{"formula": "Au2 In3 Sb1", "sg": "P-4m2", "case": "substitutional Zn on the Au site, 1 in every 8 substituted", "xc": "r²SCAN", "density of states within about 0.4 eV of the Fermi energy [states/eV per atom]": 0.348}
{"formula": "Hf3ZrC4", "sg": "P4/mmm", "case": "Ta substituting for Hf (site 1 of 2), 1 in 12", "xc": "OFR2", "remark": "doubtful: it includes the strain energy of another functional's geometry", "substitutional energy [eV]": 0.48}
{"formula": "Ge8SSe7", "sg": "Pm", "case": "As substituting for Se (site 3 of 5), 1 in 14", "xc": "r2SCAN+rVV10", "substitutional energy [eV]": 1.33}
{"formula": "Cu3 K1 Na2 P2", "sg": "R-3m", "case": "neutral missing P atom, relative to the pure elements, supercell of 32 atoms", "xc": "LDA", "remark": "doubtful: it includes the strain energy of another functional's geometry", "defect formation enthalpy ΔHf [eV]": 3.06}
{"formula": "Al1 Ca1 Si1 Zn2", "sg": "I-4m2", "case": "(100) surface, 8.0-Å-thick slab", "xc": "PBEsol", "surface energy γ [J m-2]": 1.01}
{"formula": "Cr1 Fe1 Mo1", "sg": "Cmmm", "xc": "vdW-DF", "density of states within about 0.4 eV of the Fermi energy [states/eV per atom]": 0.832, "spin polarization near EF [%]": 4.06, "largest local spin magnetic moment μ_spin [μB]": 2.277}
{"formula": "Ga4 S3 Te1", "sg": "Cm", "case": "free-standing 2D crystal, 2-layer-thick film", "xc": "HISS+SOC", "calculated energy band gap [eV]": 2.19}
{"formula": "F3 H1 Mg1 Rb2", "sg": "Immm", "case": "(100) surface, 4.0-Å-thick slab", "xc": "MS0", "calculated minimum vertical band gap [eV]": 4.389}
{"formula": "Al1 Ca4 Zn2", "sg": "R-3m", "case": "(0001) surface, 8.4-Å-thick slab", "xc": "HSE06", "calculated energy band gap [eV]": 0.00}
{"formula": "Fe1 Pt2 W1", "sg": "P4/mmm", "xc": "r2SCAN+rVV10", "magnetic moment per atom [Bohr magnetons per atom]": 0.88}
{"formula": "La4 Mn1 O1 S6", "sg": "P6_3mc", "case": "neutral missing S atom (5-fold site), 24-atom supercell", "xc": "LDA+U", "remark": "not the ground state", "total spin magnetic moment of the cell [μB]": 10, "largest local spin magnetic moment μ_spin [μB]": 4.477}
{"formula": "Ag1 Bi1 Cl6 Cs2", "sg": "I4/m", "case": "(100) surface, 11.3-Å-thick slab", "xc": "r²SCAN", "VBM depth below vacuum [eV]": 5.80, "experiment": "Ag1 Bi1 Cl6 Cs2 (Fm-3m): ionisation energy 6 eV (film, UPS)"}